DFT results

compound	space group	system	functional	remark	result	experimental value
ordered Cd0.25Zn0.75O	Cm	uniaxial strain ∥ [100]: +2%	GLLB-SC	-	directional harmonic mean hole mass ⟨1/mh*⟩⁻¹ 0.615 m0	-
lanthanum niobium oxide LaNbO4	I41/a	-	MACE-MPA-0 (machine-learned potential)	-	mean atomic volume 15 A^3/atom	LaNbO4 (C2/c): volume 13.85 Å³/atom (diffraction)
CrVO4-type FeVO4	-	shear strain of +2.25% between the [010] and [001] directions	DFT-LDA	-	magnetic moment per atom 0.6 μ_B/atom	-
K2Na3Ag3Se4	Cm	-	AM05	-	mean atomic volume 28 A^3/atom	-
nickel zirconium oxide NiZrO3	R3c	-	r²SCAN	-	density 5.830 g/cm³; average distance from each atom to its closest neighbor 2.042 Å; lattice parameter a 5.223 Å; lattice parameter c 14.32 Å; average distance from the Zr site to its 6 nearest neighbors 2.117 Å	-
ordered Sn0.1Si0.4Ge0.5	R3m	+1% equibiaxial strain in (0001)	MACE-MPA-0 (machine-learned potential)	-	ΔE vs. the undeformed cell 1.891 meV/atom; average in-plane stress (tensile positive) 1.291 GPa	-
InAl2As2Sb	Imm2	uniaxial strain ∥ [001]: -1%	r²SCAN	-	mean atomic volume 27 A^3/atom	-
TiCoAl intermetallic	P3m1	-	revTPSS	-	DOS within ~0.2 eV of EF 1.074 states/eV per atom; ⟨vF⟩ 1.435 10⁵ m/s	-
chromium osmium oxide CrOsO6	P4/mbm	-1% equibiaxial strain in (001)	GGA-PBEsol	-	mean atomic volume 12 A^3/atom	-
Ag4Bi intermetallic	Ccce	-	MACE-MPA-0 (machine-learned potential)	-	ΔEf 0.1 eV atom⁻¹	-
hafnium ruthenium niobium nitride HfRu3Nb2N6	P3m1	-	MACE-MPA-0 (machine-learned potential)	doubtful: it relaxed to a cell whose proportions differ from the given one's by over 8%	mean atomic volume 11 A^3/atom	-
high-temperature Ru2Ge3	-	-	PW91	-	effective mass of electrons 1.96 m0	-
cobalt nickel silicide Co3Ni2Si10	R-3m	-1.5% equibiaxial strain in (11-20)	PET-OMat-S (machine-learned potential)	-	mean atomic volume 13 A^3/atom	-
ordered Cd0.5Hg0.5Br2	P-4m2	-0.75% equibiaxial strain in (001)	PET-MAD-S 1.6+D3(BJ) (machine-learned potential)	-	mean atomic volume 33 A^3/atom	-
cubic perovskite BaRuO3	Pm-3m	-	DFT-LDA	-	DOS within ~0.2 eV of EF 0.827 states/eV per atom; spin polarization near EF 3.91 %; max. atomic spin moment ms 0.596 μB	-
indium gallium phosphide InGa2P3	Imm2	-	GGA-PBE	-	effective mass of electrons 0.08 m0	-
Ge2Ga2Te5	P-3m1	-	DFT-LDA	-	density of states at the Fermi level 0.420 states/eV per atom	-
Be2C	Fm-3m	-1.5% uniaxial strain along [110]	GGA-PBEsol	-	ΔE vs. the undeformed cell 2.423 meV/atom; σ_uniaxial (tensile > 0) -7.781 GPa	-
SnSSe	P3m1	-1.2% uniaxial strain along [1-100]	PBE0@PBE	-	calculated minimum direct band gap 2.290 eV	-
CuAu-ordered GaSb0.5As0.5	P-4m2	+1.6% (100) biaxial strain, out-of-plane dimension fixed	GGA-PBEsol	-	ΔE vs. the undeformed cell 5.457 meV/atom; average in-plane stress (tensile positive) 2.169 GPa	-
SnPtS2Se2	-	freestanding sheet	r²SCAN	doubtful	electron affinity χ 4.6 eV	-
rutile VO2	-	-1.2% equibiaxial strain in (001)	GGA-PBE	-	DOS within ~0.2 eV of EF 0.514 states/eV per atom; spin polarization near EF 98.17 %; max. atomic spin moment ms 0.837 μB; ΔE vs. the undeformed cell 3.903 meV/atom; average in-plane stress (tensile positive) -5.166 GPa	-
niobium vanadium nitride NbVN2	P3m1	-	WC	-	DOS within ~0.2 eV of EF 0.387 states/eV per atom	-
BiSb3Se4Te2	-	sheet	HSE06@PBE	-	calculated bandgap energy 1.3 eV	-